* Ir8SiGe3 (Pm): DFT (PBEsol) heat of formation -0.21 eV atom⁻¹
* Ni7Zn3 (C2/m): optB88-vdW density of states N(E) averaged over approximately E_F ± 0.2 eV 0.936 states/eV per atom, spin polarisation in the vicinity of the Fermi level -32.16 %, maximum local spin moment 0.291 μ_B
* NbLaPO(100) (No. 129), 10.0 Å thin film: SevenNet-l3i5 (machine-learned potential) surface formation energy 1.08 J/m^2
* Mg2BaO3(100) (No. 71), 7.1 Å thin film: MACE-MPA-0 (machine-learned potential) surface formation energy 1.07 J/m^2
* BaCaC2O6 (P21/m), B substituting for C (site 2 of 2), 1 in 8: DFT (PBEsol) calculated largest spacing between adjacent energy levels near the Fermi level 4.691 eV, calculated HOMO-LUMO energy gap ΔE_HL 0.000 eV
* NiIrTiSc(110) (No. 216), 10.9 Å thin film: rMS-RPBEl density of states N(E) averaged over approximately E_F ± 0.2 eV 0.750 states/eV per atom
* Mo4W5Nb(110) (No. 123), 8.9 Å thin film: r2SCAN+SOC (remark: doubtful) density of states N(E) averaged over approximately E_F ± 0.2 eV 0.695 states/eV per atom
* Nb4BaO6 (No. 123), point defect Ag_Nb (5-fold site), 1 out of 16: PET-OMAD-S (machine-learned potential) substitutional energy 4.12 eV
* Au2C3Se3 (P-1): PET-OMAD-S (machine-learned potential) volume per atom 19.1 Å³ per atom
* PtBa6S5(010) (No. 12), 20.1 Å thin film: HSE12s+SOC electron affinity χ 1.95 eV
* Al4Au2YSi (No. 129), point defect In_Au (5-fold site), 1 out of 8: hybrid DFT (HSE06) density of states N(E) averaged over approximately E_F ± 0.4 eV 0.172 states/eV per atom
* Heusler ScPd2In (Fm-3m), Ni substituting for Pd, 1 in 16: optPBE-vdW substitutional energy 0.80 eV
* NbTa2HfC4 (No. 160), point defect Pb_Hf, 1 out of 4: DFT (r2SCAN) density of states N(E) averaged over approximately E_F ± 0.4 eV 0.311 states/eV per atom
* Rh9IrTi2 (No. 123), neutral point defect V_Rh (site 4 of 4), 48-site supercell: DFT (r2SCAN) mean outward NN displacement Δr around the defect -0.029 angstrom, maximum atomic displacement in the host lattice 0.063 angstrom
* Ru6NbTa2Ti3 (No. 164): HISS density of states N(E) averaged over approximately E_F ± 0.4 eV 0.529 states/eV per atom
* Sn4S5SeTe2 (No. 6), point defect Br_S (site 5 of 5), 1 out of 10: optPBE-vdW (remark: doubtful: it includes the strain energy of another functional's geometry) substitutional energy -0.40 eV
* inverse Heusler Mn2CoGe (F-43m): DFT (PBEsol) (remark: doubtful) unit-cell parameter a 5.648 angstrom; vs experiment: a = 5.8 Å (polycrystal, powder XRD)
* SnTaZrSe6 (No. 8): DFT (r2SCAN) density of states N(E) averaged over approximately E_F ± 0.2 eV 0.240 states/eV per atom
* ScCrO4 (I41/amd), V substituting for Cr, 1 in 6: HSE12 density of states N(E) averaged over approximately E_F ± 0.4 eV 0.000 states/eV per atom, total magnetization of the cell 5 μ_B, maximum local spin moment 0.861 μ_B
* Al2In5SiSb6 (No. 1), near configuration: SCAN+rVV10 (remark: doubtful: it includes the strain energy of another functional's geometry) defect–defect interaction energy (negative if attractive) 0.187 eV
* L12 InPt3, point defect As_In, 6.25% As substitution: DFT (r2SCAN) unit-cell parameter a 4.011 angstrom, ⟨d_NN⟩ (dopant site, 12-fold coordination) 2.820 angstrom, volumetric strain based on volume per atom -0.248 %
* In2Ag4Au3 (No. 12): DFT (PBEsol) volume per atom 17.7 Å³ per atom
* SnAt2 (No. 186), 2D form, number of layers: 1: TASK electron affinity χ 2.95 eV
* MgScGa (P63/mmc), (10-10) surface, 4.1 Å film: SCAN+rVV10 (remark: doubtful: it includes the strain energy of another functional's geometry) surface formation energy 1.69 J/m^2
* Ag2SrTe2(001) (No. 15), 13.5 Å thin film: HISS ionization energy 5.18 eV
* Sn3Pb3SeTe5 (No. 10), neutral point defect V_Sn (next to 1 Se and 5 Te), 24-atom supercell, elemental reference states: r2SCAN+rVV10 (remark: doubtful: it includes the strain energy of another functional's geometry) formation enthalpy 0.92 eV
* Mn4YLaSi4 (No. 123), neutral point defect Mn_Si (5-fold site), 30-site supercell: DFT (r2SCAN) (remark: doubtful) density of states N(E) averaged over approximately E_F ± 0.4 eV 0.643 states/eV per atom, spin polarisation in the vicinity of the Fermi level -27.61 %, total magnetization of the cell 23.75 μ_B, maximum local spin moment 3.521 μ_B
* TaW2Co12 (I4/m): DFT (r2SCAN) (remark: doubtful: it includes the strain energy of another functional's geometry) heat of formation 0.08 eV atom⁻¹
* CuNb2Si2(100) (No. 71), 7.3 Å thin film: vdW-DF3-opt1 (remark: doubtful: it includes the strain energy of another functional's geometry) surface formation energy 2.59 J/m^2
* barium titanate (No. 38), point defect Mg_Ti, 1 out of 8: r2SCAN+rVV10 (remark: doubtful: the moment doesn't fit the electron count, so bands are partly filled on this k-mesh) total magnetization of the cell 0.747 μ_B, maximum local spin moment 0.090 μ_B
* Pd2CoGe7Sb (No. 1): DFT (PBEsol) (remark: doubtful: the cell and its end members may not have kept one structure) mixing enthalpy with respect to P-1 CoPd2Sb8 and P-1 CoPd2Ge8 5.474 meV per atom
* Sn2Ag4Au3(001) (No. 12), 16.7 Å thin film: hybrid DFT (HSE06) (remark: doubtful) density of states N(E) averaged over approximately E_F ± 0.2 eV 0.258 states/eV per atom